Computed values

[GFN1-xTB (tight binding)] ordered In0.2Ga0.8P0.6As0.4 (#160): volume per atom = 23.4 Å3/atom
[MACE-MPA-0+D3(BJ) (machine-learned potential)] Al2SiGeO7 (#8): volume per atom = 10.6 Å3/atom
[PET-OMAD-S (machine-learned potential)] TaOsHgZn (P4mm), at 8 GPa: volume per atom = 15.4 Å3/atom
[LAK] anti-rutile dititanium nitride (remark: doubtful: it includes the strain energy of another functional's geometry): ΔE_f = -1.33 eV atom⁻¹ [expt.: formation enthalpy -397.4 kJ/mol (handbook value quoted as experimental)]
[r²SCAN] ordered Sn0.4375Ge0.125Si0.4375 (#156), pressure: 2 GPa: volume per atom = 25.7 Å3/atom
[PBEsol] ZrWN2 (#174), biaxial ε_∥ = -1%, (0001) plane: near-Fermi-level density of states (DOS, window half-width ≈ 0.4 eV) = 0.156 states/eV per atom, E_strained − E_unstrained = 4.541 meV per atom, average of the two in-plane principal stresses (tension taken as positive) = -6.382 GPa
[PBE] SrHF (strontium hydride fluoride) (#216): volume per atom = 16.9 Å3/atom
[GLLB-SC] ScNbO4 (scandium orthoniobate) (#115): directional harmonic mean hole mass ⟨1/m_h*⟩⁻¹ = 1.353 m_e
[r²SCAN] Ba2STe (R-3m), +1.5% biaxial strain in the (0001) plane: E_strained − E_unstrained = 2.852 meV per atom, average of the two in-plane principal stresses (tension taken as positive) = 0.849 GPa
[PBEsol+D3(BJ)] La4O3S3 (#10), pressure: 4.5 GPa: conduction-band effective mass = 0.81 m_e
[MACE-MPA-0 (machine-learned potential)] La2AgCuSb4 (#115): ΔE_f = -0.73 eV atom⁻¹
[PBEsol] B3 zinc monoxide, under uniaxial strain of +3% in the [111] direction, other dimensions fixed: ⟨d_NN⟩ = 1.993 Å, shortest bond length from Zn to its first coordination sphere = 1.993 Å, longest Zn–neighbour distance in the first coordination sphere = 1.999 Å
[PBE] Ba3C (#193), biaxial ε_∥ = +1%, (0001) plane: a-axis lattice constant = 7.856 Å, lattice parameter c = 7.367 Å, density = 3.576 g/cm³, ⟨d_NN⟩ = 2.818 Å, shortest bond length from Ba to its first coordination sphere = 2.818 Å, longest Ba–neighbour distance in the first coordination sphere = 2.818 Å
[RPBE] TiHf2TaSi4 (#47): near-Fermi-level density of states (DOS, window half-width ≈ 0.2 eV) = 0.528 states/eV per atom
[MACE-MPA-0 (machine-learned potential)] MgZn2O3 (#146), biaxial ε_∥ = +0.8%, (0001) plane: volume per atom = 12.4 Å3/atom
[rSCAN] IrPdNi2Si4 (#6): near-Fermi-level density of states (DOS, window half-width ≈ 0.2 eV) = 0.230 states/eV per atom
[PBEsol] ordered Ta0.5Nb0.5SF2 (#123): near-Fermi-level density of states (DOS, window half-width ≈ 0.2 eV) = 0.434 states/eV per atom
[r²SCAN] ordered LaSe0.75S0.25 (#221) (remark: doubtful): near-Fermi-level density of states (DOS, window half-width ≈ 0.2 eV) = 0.601 states/eV per atom
[PET-OMAD-S (machine-learned potential)] ordered CsAuBr1.5Cl1.5 (#42), biaxial ε_∥ = -1.2%, (100) plane: E_strained − E_unstrained = 0.728 meV per atom, average of the two in-plane principal stresses (tension taken as positive) = -0.319 GPa
[PW91] YNi2Si2 (I4/mmm), at 8 GPa: volume per atom = 14.4 Å3/atom [expt.: YNi2Si2 (I4/mmm) at ambient pressure: volume 14.97 Å³/atom (diffraction)]
[PBE] GaAl5P6 (#156): static dielectric constant = 10.8
[PET-OMat-S (machine-learned potential)] Ru2NiSi6 (#139): bulk modulus B_0 = 164 GPa
[PBEsol] SnZnTe2, nanosheet: lowest q = 0 optical phonon frequency ν_opt (minus sign if imaginary) = 25.57 cm⁻¹
[PBE] BiSi2NbO8 (#119), uniaxially strained by +2.25% along [001]: a-axis lattice constant = 6.829 Å, lattice parameter c = 6.145 Å, density = 5.632 g/cm³, ⟨d_NN⟩ = 1.751 Å, shortest bond length from O to its first coordination sphere = 1.645 Å, longest O–neighbour distance in the first coordination sphere = 1.669 Å